Simulation summary

* GeS2Sn (Pm): DFT (LDA) volume per atom 20.8 A^3/atom
* Se5TaV (I4mm): DFT-PBEsol (remark: doubtful) volume per atom 36.1 A^3/atom
* AlAsC2Ti4 (P-6m2), [1-100] axis strained uniaxially by +1%: DFT-r2SCAN volume per atom 13.7 A^3/atom
* Co3Fe2Ni3 (Fmmm), [010] axis strained uniaxially by -1.5%: PET-OMat-S (machine-learned potential) volume per atom 11.0 A^3/atom
* B1 silver(I) chloride, [001] axis strained uniaxially by -1.5%: DFT (LDA) volume per atom 19.5 A^3/atom [observed: unstrained AgCl (Fm-3m): volume 21.33 Å³/atom (diffraction)]
* chalcopyrite magnesium silicon nitride: DFT (LDA) volume per atom 10.4 A^3/atom
* AlAs3GaIn (Cm), Cm ordering, 57% unlike pairs: PET-OMAD-S (machine-learned potential) volume per atom 24.5 A^3/atom
* CrO9W2 (P-3m1): MACE-MPA-0 (machine-learned potential) volume per atom 13.9 A^3/atom